According to DFT-HSE06, the Pt-Zn-Ga compound Pt2ZnGa2 (P-3m1, trigonal) (remark: without LO-TO splitting) has a maximum zone-center phonon frequency (no LO-TO splitting) of 231 1/cm.

According to PET-MAD-S 1.6+D3(BJ) (machine-learned potential), C4H5BrIN3 (P-1, triclinic) (remark: without LO-TO splitting) has a maximum zone-center phonon frequency (no LO-TO splitting) of 3501 1/cm.

At the DFT (LDA) level, a 2D sheet of MgCl2 (anhydrous magnesium chloride) (in-plane strain: +1%, biaxial) (remark: without LO-TO splitting) shows a maximum zone-center phonon frequency (no LO-TO splitting) of 398 1/cm.

At the DFT-PBEsol level, CdCrSi4O10 (P4/ncc) (remark: without LO-TO splitting) shows a maximum zone-center phonon frequency (no LO-TO splitting) of 1260 1/cm.

According to DFT-PBEsol, the Na-Hg-Ca-Bi compound Na2Hg2CaBi2 (R-3m, rhombohedral) (remark: without LO-TO splitting) has a maximum zone-center phonon frequency (no LO-TO splitting) of 165 1/cm.

According to DFT-PBEsol, YSe (Pm-3m) (remark: without LO-TO splitting) has a maximum zone-center phonon frequency (no LO-TO splitting) of 142 1/cm.

According to PET-OMat-S (machine-learned potential), niobium nickel silicide (NbNi2Si3) (R3m, rhombohedral) (remark: without LO-TO splitting) has a maximum zone-center phonon frequency (no LO-TO splitting) of 363 1/cm.

At the PET-OMat-S (machine-learned potential) level, the V-Cu compound VCu5 (Cmmm, orthorhombic) (remark: without LO-TO splitting) shows a maximum zone-center phonon frequency (no LO-TO splitting) of 250 1/cm.

At the PET-OMat-S (machine-learned potential) level, PbGeSi3 (Imm2, orthorhombic) (remark: without LO-TO splitting) shows a maximum zone-center phonon frequency (no LO-TO splitting) of 441 1/cm.

According to r2SCAN+rVV10, MoMnS4Cl (P4/nmm, tetragonal) (remark: without LO-TO splitting) has a maximum zone-center phonon frequency (no LO-TO splitting) of 465 1/cm.

According to HSE06+D3(BJ), C7H5IO2 (P21) (at 1.5 GPa) (remark: without LO-TO splitting) has a maximum zone-center phonon frequency (no LO-TO splitting) of 3239 1/cm.

According to MACE-MPA-0 (machine-learned potential), Ga4InAlCu2La2 (Pmm2, orthorhombic) (remark: without LO-TO splitting) has a maximum zone-center phonon frequency (no LO-TO splitting) of 260 1/cm.

At the PET-OMat-S (machine-learned potential) level, hafnium niobium antimonide (Hf2NbSb) (P4/mmm, tetragonal) (remark: without LO-TO splitting) shows a maximum zone-center phonon frequency (no LO-TO splitting) of 191 1/cm.

According to rVV10, C8H6S2 (P21/c, monoclinic) (remark: without LO-TO splitting) has a maximum zone-center phonon frequency (no LO-TO splitting) of 3164 1/cm.

At the PET-OMat-S (machine-learned potential) level, thulium lead germanide (Tm3PbGe) (Pm-3m, cubic) (remark: without LO-TO splitting) shows a maximum zone-center phonon frequency (no LO-TO splitting) of 258 1/cm.

According to PET-OMat-S (machine-learned potential), USi3 (uranium trisilicide) (Pm-3m, cubic) ((001) plane strained biaxially by +0.5%) (remark: without LO-TO splitting) has a maximum zone-center phonon frequency (no LO-TO splitting) of 330 1/cm.

At the MACE-MPA-0 (machine-learned potential) level, Sn3Ge7Pb6 (R3m, rhombohedral) (remark: without LO-TO splitting) shows a maximum zone-center phonon frequency (no LO-TO splitting) of 212 1/cm.

According to SevenNet-l3i5 (machine-learned potential), SiNbO4 (I-4m2, tetragonal) (remark: without LO-TO splitting) has a maximum zone-center phonon frequency (no LO-TO splitting) of 752 1/cm.

At the MACE-MPA-0 (machine-learned potential) level, the W-Co-Pt-Ni compound W2CoPt2Ni (P4mm, tetragonal) (remark: without LO-TO splitting) shows a maximum zone-center phonon frequency (no LO-TO splitting) of 227 1/cm.

According to EAM (force field), the Ta-Pt compound Ta7Pt6 (R-3m, rhombohedral) (remark: without LO-TO splitting) has a maximum zone-center phonon frequency (no LO-TO splitting) of 202 1/cm.

At the PET-OMAD-S (machine-learned potential) level, Nb2Mg (I4/mmm) (remark: without LO-TO splitting) shows a maximum zone-center phonon frequency (no LO-TO splitting) of 280 1/cm.

At the DFT-PBEsol level, magnesium indium aluminum telluride (MgInAlTe4) (I-4, tetragonal) (remark: without LO-TO splitting) shows a maximum zone-center phonon frequency (no LO-TO splitting) of 323 1/cm.

At the SevenNet-l3i5 (machine-learned potential) level, BaSbO3 (C2/m) (remark: without LO-TO splitting) shows a maximum zone-center phonon frequency (no LO-TO splitting) of 548 1/cm. In experiments on BaSbO3 (breathing-distorted cubic perovskite, Fm-3m), the highest zone-centre phonon is 672 cm⁻¹ (powder, Raman scattering).

At the rVV10 level, SnH3BCl5NSi (P21/m, monoclinic) (remark: without LO-TO splitting) shows a maximum zone-center phonon frequency (no LO-TO splitting) of 1961 1/cm.

According to PET-OMat-S (machine-learned potential), Ga4PAsSb2 (Cm, monoclinic) (remark: without LO-TO splitting) has a maximum zone-center phonon frequency (no LO-TO splitting) of 325 1/cm.

At the DFT (LDA) level, Kr (P63/mmc) (+1% uniaxial strain along [1-100]) (remark: without LO-TO splitting) shows a maximum zone-center phonon frequency (no LO-TO splitting) of 65 1/cm.

According to PET-OMat-S (machine-learned potential), the Y-Co-In compound Y2Co2In (Immm, orthorhombic) (remark: without LO-TO splitting) has a maximum zone-center phonon frequency (no LO-TO splitting) of 239 1/cm.

At the SevenNet-0 (machine-learned potential) level, calcium magnesium zinc germanide (Ca4MgZn3Ge4) (Imm2, orthorhombic) (remark: without LO-TO splitting) shows a maximum zone-center phonon frequency (no LO-TO splitting) of 276 1/cm.

According to DFT-PBEsol, the Ta-Ir-Cu compound TaIrCu4 (F-43m, cubic) (remark: without LO-TO splitting) has a maximum zone-center phonon frequency (no LO-TO splitting) of 404 1/cm.

At the PET-OMat-S (machine-learned potential) level, the Hf-Co-Bi compound Hf3CoBi (P21/m, monoclinic) (remark: without LO-TO splitting) shows a maximum zone-center phonon frequency (no LO-TO splitting) of 264 1/cm.

According to AM05, CoNiAl2 (Fm-3m) (remark: without LO-TO splitting) has a maximum zone-center phonon frequency (no LO-TO splitting) of 367 1/cm.

At the PET-OMat-S (machine-learned potential) level, Mg4PbSe2Te3 (I-4m2, tetragonal) (remark: without LO-TO splitting) shows a maximum zone-center phonon frequency (no LO-TO splitting) of 280 1/cm.